Computed values

Au2CuKS2 (#15)
functional: r2SCAN
calculated band gap: 1.40 eV

ZrK2As2Se6 (#147)
functional: HSE06
calculated band gap: 2.18 eV

V2RbHSe2 (#123)
functional: HSE06
calculated band gap: 1.63 eV

Sm3NiAl3Ge2 (P-62m)
functional: r2SCAN
remark: 4f levels left out
calculated band gap: 0.00 eV

CuF2 (Pbca)
functional: HSE06
calculated band gap: 4.96 eV

NbAgI6 (#20)
functional: HSE06
calculated band gap: 1.06 eV

Sr2Sb2O2S3 (P-1)
functional: HSE06
calculated band gap: 2.02 eV
measured: Sr2Sb2O2S3 (P21/c): band gap 2.44 eV (powder, diffuse reflectance)

RbNbBr6 (R-3)
functional: HSE06
calculated band gap: 2.36 eV